formula & space group & system & method & remark & result & observed \\
\hline
HfMn6Sn6 & P6/mmm & - & optB88-vdW & doubtful: the average over energy may be far from the value at the Fermi level itself, and can even change the other way & density of states within about 0.4 eV of the Fermi level 0.562 states/eV per atom; spin polarisation near the Fermi level -2.33 % & - \\
GeZr2O6 & C222 & - & DFT (r2SCAN) & - & formation energy -2.85 eV/atom & - \\
LiYZn6P5 & I4mm & 0.5 GPa & DFT (LDA) & - & calculated band gap 0.00 eV & - \\
B4 MgS & - & Cmc21 symmetry before relaxation & rVV10 & doubtful: it includes the strain energy of another functional's geometry & formation energy -1.60 eV/atom & MgS (Fm-3m): formation enthalpy -345 kJ/mol (298 K, thermochemical tables) \\
InAl3O6 & R3 & - & DFT (PBEsol) & - & lattice constant a 4.965 Å; lattice constant c 13.32 Å; density 5.111 g/cm³; mean distance to the nearest neighbour 1.898 Å; shortest distance from In to its first shell of neighbours 2.066 Å; longest distance from In to its first shell of neighbours 2.282 Å & - \\
AlP & P63/mmc & - & GFN1-xTB (tight binding) & - & volume 29.3 Å³/atom & - \\
ordered Sn0.6Ge0.3Si0.1 & R3m & biaxially strained by +1.6% in the (0001) plane & DFT (PBE) & - & strain normal to the (0001) plane -0.877 % & - \\
LiPbH3 & Pm-3m & - & DFT (PBE) & - & density of states within about 0.2 eV of the Fermi level 0.091 states/eV per atom; shear modulus (Hill average) 31.14 GPa; Young's modulus (Hill average) 76.08 GPa; elastic constant C11 82.50 GPa; elastic constant C12 27.06 GPa; elastic constant C44 33.65 GPa & - \\